[DFT (PBE)] GeSe2 (Fdd2, No. 43): calculated VBM–CBM gap = 1.45 eV; vs experimental value: GeSe2 (amorphous): optical gap = 2.24 eV (298 K, approximate)
[DFT (PBE)] Li2NbO6Ta (R3, No. 146), neutral tantalum vacancy, 40-atom supercell: average outward breathing displacement of the defect's nearest neighbours = 0.305 angstrom, largest displacement magnitude among host-lattice atoms = 0.682 angstrom
[DFT (r2SCAN)] B31 NiSi, (001) surface, 5.6 Å thin film: work function Φ = 4.41 eV; vs experimental value: NiSi (Pnma): work function = 4.84 eV
[DFT (PBE)] zinc blende AlP, (110) surface, 15.6 Å thin film: γ_surf = 0.90 J/m²
[PBE+D3(BJ)] α-INTi (Pmmn, No. 59): lattice constant a = 3.500 angstrom, b-axis length = 3.947 angstrom, unit-cell edge length c = 8.872 angstrom, mass per unit volume = 5.115 g cm⁻³, mean nearest-neighbour (NN) spacing = 2.272 angstrom, average interlayer spacing = 8.872 angstrom; vs experimental value: a = 3.941, b = 3.515, c = 8.955 Å (on the paper's own axes)
[DFT-LDA] BaFe2P2 (I4/mmm), (100) surface, 7.6 Å film (remark: doubtful): calculated VBM–CBM gap = 0.00 eV
[DFT (PBEsol)] CoGe2Mo (P21, No. 4), (100) surface, 14.5 Å thin film: mean nearest-neighbour (NN) spacing = 2.421 angstrom, film thickness t from the outermost nuclear positions = 13.78 angstrom, closest atom–atom distance = 2.281 angstrom
[DFT (r2SCAN)] B19 IrW: mean atomic volume = 15.0 A^3/atom; vs experimental value: volume = 14.78 Å³/atom (diffraction)
[DFT (PBE)] Co2Cu3Ni2Pd (Pmm2, No. 25): average distance from Pd to its 12 nearest neighbors = 2.608 angstrom
[PBE+D3] ordered Sn0.25Si0.75O2 (Cmmm, No. 65), nitrogen replacing oxygen (next to 2 Si and 1 Sn), 3.12% N substitution: total magnetic moment per cell = 1 μ_B, largest single-site spin moment (m_max) = 0.837 μ_B
[MACE-MPA-0 (machine-learned potential)] Cd6S5Se (Cm): formation energy = -0.65 eV atom⁻¹
[DFT (PBE)] Cd4SSe2Te (P3m1, No. 156): lattice constant a = 4.411 angstrom, unit-cell edge length c = 14.43 angstrom
[hybrid DFT (HSE06)] NbScSi2 (Pmn21, No. 31), (100) surface, 7.4 Å thin film: work function Φ = 3.81 eV
[DFT (PBEsol)] B3 OZn, (110) surface, 4.8 Å thin film: electron affinity (EA) = 4.40 eV; vs experimental value: OZn (P63mc): electron affinity = 4.2 eV (approximate value)
[DFT (PBEsol)] Al2BeO4 (P21/m, No. 11): hole effective mass (harmonic mean over directions) = 2.295 m_e
[PBEsol+SOC] Pt2GeSi (P21/m): density of electronic states g(E) within roughly 0.4 eV on either side of the Fermi level = 0.271 states/eV per atom